Calculated properties

formula	space group	method	remark	cell volume per atom [Å³ per atom]	experiment
zinc-blende scandium nitride	-	AFQMC	-	14.5	ScN (Fm-3m): volume 10.94 Å³/atom (diffraction)
Ga2 Rh2 Sr1	I4/mmm	PBEsol	-	18.8	-
As1 Ba1 Tl1	P3m1	PET-OMat-S (machine-learned potential)	-	35.0	-
Cu2 Ga2 S2 Se3 Zn1	Cm	MACE-MPA-0 (machine-learned potential)	-	21.5	-
Ca6 O8 V1	Fm-3m	PET-OMat-S (machine-learned potential)	-	14.2	-
Fe2 Hf1 Ni3	Imm2	HSE06	-	13.3	-
Sb1 Se1 Ti1	Immm	PET-MAD-S 1.6 (machine-learned potential)	-	21.3	-
As1 Fr1 Na2 S4	I-42m	HSE06	-	29.4	-
PuSe	Fm-3m	PBEsol	-	24.1	volume 24.05 Å³/atom (diffraction)
N5 Zr6	C2/m	PET-MAD-S 1.6 (machine-learned potential)	-	13.3	-
As1 H2 Rb4 Sb1 Sn2	Pm	PBEsol	-	32.5	-
La2Rh2Ga	Cmce	r2SCAN	-	22.0	-
Au2Ag6Sb	Immm	PBEsol	-	17.6	-
Co1 Cu3 Ni1	Cm	N12	-	11.0	-
Ni2 Pt1	C2/m	PET-OMat-S (machine-learned potential)	-	12.5	-
ordered In0.2Ga0.8As0.4Sb0.6	I-4m2	r²SCAN+rVV10	-	27.1	-
Bi1 Li1 Se1	P2_1/m	PET-OMAD-S+D3(BJ) (machine-learned potential)	-	23.8	-
Bi1 Te3 Y4	I4/mmm	PBEsol	-	28.6	-
Ba4Cu3AuAs4	Imm2	r2SCAN	-	25.8	-
Hg1 Mg4 Pb1 Se4 Te2	Cm	SevenNet-0 (machine-learned potential)	-	31.5	-
Cu3 Sb1 Te4	Fmm2	r2SCAN	-	27.8	-
Sr2CoOsO6	I4/m	MACE-MPA-0 (machine-learned potential)	-	12.8	-
Er1 Se2 Tl1	R-3m	r2SCAN	-	28.7	-
Ni4 Pt7	P-1	r2SCAN	doubtful	13.9	-
Al1 C3 Nb2 Zr1	Cm	SOGGA11	-	12.9	-
ordered Ta2.5Nb1.5Si3	Amm2	PBEsol	-	15.7	-
Ag3 As2 Cs1 Rb2	R-3m	LDA	-	27.9	-
Ge1 Hf5 Sn2 Zr1	Amm2	TM	-	20.9	-
Co1 H6 Li1 Na2	Fm-3m	SevenNet-l3i5 (machine-learned potential)	-	8.8	-
Ga4TeS3	Cm	rVV10	-	25.0	-
Cs4BiSbO5	Cm	LAK	-	28.1	-
Ag1 Cu1 Ga2 V4	Pm	HSE06	-	13.9	-